Crystal	Symmetry	System	Theory	Remark	Result	expt.
Be1 Se1 Te1 Zn1	P3m1	under biaxial strain of -3% in the (0001) plane	HSE06@PBE	-	theoretical energy band gap 1.69 eV	-
wurtzite CdTe	P6_3mc	-	PET-OMat-S+D3(BJ) (machine-learned potential)	-	volume per atom 34.7 Å3/atom	CdTe (F-43m): volume 34.01 Å³/atom (diffraction)
BiTiO3	R3m	-	DFT-PBEsol	-	crystallographic density D_x 8.198 g/cm^3; ⟨d_NN⟩ 2.040 Å; lattice parameter along the a axis 5.570 Å; cell parameter along the c axis 6.895 Å; average distance from the Ti site to its 6 nearest neighbors 1.981 Å	-
Mn2 Ni3 Zn1	P4/mmm	-	MACE-MPA-0 (machine-learned potential)	-	G_H 57.69 GPa; E_VRH 153.5 GPa; elastic constant C11 174.9 GPa; elastic constant C12 140.5 GPa; elastic constant C13 135.8 GPa; elastic constant C33 180.2 GPa	-
lonsdaleite (C)	P63/mmc	-1.5% biaxial strain in the (10-10) plane	AIREBO (force field)	-	volume per atom 5.5 Å3/atom	unstrained C (P63/mmc): volume 5.56 Å³/atom (diffraction)
PtCu	P4mm	-1.5% uniaxial strain along [100]	DFT (LDA)	-	density of states N(E) averaged over approximately E_F ± 0.2 eV 0.751 states/eV per atom; E_strained − E_unstrained 1.738 meV/atom; σ (uniaxial, tension positive) -3.121 GPa	-
LaGa2	P6/mmm	-0.5% biaxial strain in the (0001) plane	DFT-r2SCAN	-	volume per atom 23.7 Å3/atom	unstrained LaGa2 (P6/mmm): volume 23.72 Å³/atom (293 K, diffraction)
Cu	-	-	DFT-r2SCAN	-	density of states N(E) averaged over approximately E_F ± 0.2 eV 0.284 states/eV per atom; mean Fermi velocity ⟨v_F⟩ 11.51 10⁵ m/s; G_H 56.10 GPa; E_VRH 150.9 GPa; elastic constant C11 199.0 GPa; elastic constant C12 143.4 GPa	shear modulus 48.3 GPa (fcc), Young's modulus 129.8 GPa (isotropic), C11 170 GPa (fcc), C12 122.1 GPa (single crystal, 298 K)
GeSi5N8	Pm	+1.5% biaxial strain in the (001) plane, other dimensions held	GFN1-xTB (tight binding)	-	directionally averaged hole effective mass (harmonic mean) 1.836 m_e; E_strained − E_unstrained 6.746 meV/atom; average in-plane normal stress (+ tensile, − compressive) 6.041 GPa	-
PbSc2HfO6	P4/mmm	-	DFT-PBEsol	-	electron effective mass m* 0.37 m_e	-
Co2 F1 P1	R-3m	pressure: 2 GPa	DFT-PBEsol	-	volume change -1.130 %	-
Ag3 In3 Sb1 Sn1	Pmm2	+2.4% uniaxial deformation along [010]	DFT-r2SCAN	-	density of states N(E) averaged over approximately E_F ± 0.2 eV 0.357 states/eV per atom	-
Al2 Ga3 In1 P6	Cm	under biaxial strain of +1.6% in the (100) plane	DFT-PBE	-	directionally averaged hole effective mass (harmonic mean) 0.241 m_e; E_strained − E_unstrained 5.562 meV/atom; average in-plane normal stress (+ tensile, − compressive) 2.563 GPa	-
Ag2 H1 I1 O1	Pnma	-	SevenNet-l3i5 (machine-learned potential)	-	lowest optical phonon frequency at Γ (imaginary shown as negative) 18.88 cm^-1	-
Hf1 S10 Sn4	P-3m1	-	HSE06@PBE	-	theoretical smallest valence-to-conduction band gap at the same k-point 2.405 eV	-
Ca1 Cd3 S6 Zn2	P3m1	-	DFT (LDA)	doubtful: it includes the strain energy of another functional's geometry	heat of formation -0.91 eV per atom	-
Mo2 N4 Nb1 Zr1	P2/m	under biaxial strain of -0.75% in the (001) plane	PET-OMat-S (machine-learned potential)	-	volume per atom 10.8 Å3/atom	-
Ag2Br3	R-3c	-	GFN1-xTB (tight binding)	-	volume per atom 27.3 Å3/atom	-
ScFeCl6	-	sheet, -1% biaxial strain in its plane	DFT-PBEsol	-	⟨d_NN⟩ 2.385 Å; vertical height h between the lowest and highest atoms 2.790 Å; shortest bond length from Fe to its first coordination sphere 2.373 Å; longest Fe–neighbour distance in the first coordination sphere 2.373 Å	-
Co6 Pd1	P-3m1	-	DFT-PBEsol	-	density of states N(E) averaged over approximately E_F ± 0.4 eV 0.959 states/eV per atom; spin polarization near the Fermi level -52.42 %; maximum site-projected spin moment 1.718 μ_B	-
ordered Ge0.25Si0.75C	Pmm2	-	r²SCAN+rVV10	-	volume per atom 11.3 Å3/atom	-
LiAgO	R3m	-	DFT-PBE	-	heat of formation -0.81 eV per atom	-
Ni2GeSi	Pmc21	-1.2% uniaxial strain along [100]	PET-OMat-S (machine-learned potential)	-	volume per atom 12.9 Å3/atom	-
ordered Cd0.75Hg0.25Te	Cm	under biaxial strain of +1% in the (100) plane	DFT-PBEsol	-	lattice parameter along the a axis 15.12 Å; b lattice parameter 4.646 Å; cell parameter along the c axis 8.036 Å; crystallographic density D_x 6.269 g/cm^3; ⟨d_NN⟩ 2.817 Å; shortest bond length from Te to its first coordination sphere 2.815 Å	-
ordered Cd0.5Zn0.5S	P3m1	-	DFT-PBEsol	-	lattice parameter along the a axis 3.937 Å; cell parameter along the c axis 26.13 Å; crystallographic density D_x 4.580 g/cm^3; ⟨d_NN⟩ 2.382 Å; shortest bond length from Zn to its first coordination sphere 2.315 Å; longest Zn–neighbour distance in the first coordination sphere 2.381 Å	-
Nb2Cr2CN	P4mm	-3% uniaxial strain along [100]	DFT-PBEsol	-	cell parameter along the c axis 7.246 Å; crystallographic density D_x 7.997 g/cm^3; ⟨d_NN⟩ 2.042 Å; shortest bond length from N to its first coordination sphere 1.981 Å; longest N–neighbour distance in the first coordination sphere 2.268 Å; average transverse strain 0.807 %	-
ordered AlP0.5Sb0.5	R3m	pressure: 6 GPa	DFT-r2SCAN	-	lowest optical phonon frequency at Γ (imaginary shown as negative) 69.37 cm^-1	-
In4P2AsSb	P-4m2	+1.5% biaxial strain in the (001) plane	DFT-r2SCAN	without LO-TO splitting	highest optical phonon frequency at Γ 301 cm^-1	-
Sn2PbSeTe2	P-3m1	-	TPSS	-	theoretical energy band gap 0.17 eV	-
monoclinic NiP2	-	under biaxial strain of -1.6% in the (100) plane	HSEsol	doubtful: the k-points may have missed a band edge, or a crossing of bands	theoretical energy band gap 1.22 eV	unstrained NiP2 (monoclinic, C2/c): band gap 0.5 eV (polycrystal, thermal gap extrapolated to 0 K, resistivity vs temperature)
NiCrO4	Cmcm	-	DFT-PBE	-	maximum site-projected spin moment 1.394 μ_B	-
Br1 K1 O3	R3m	under biaxial strain of -3% in the (0001) plane	DFT-PBE	-	directionally averaged hole effective mass (harmonic mean) 1.543 m_e; E_strained − E_unstrained 4.908 meV/atom; average in-plane normal stress (+ tensile, − compressive) -1.326 GPa	-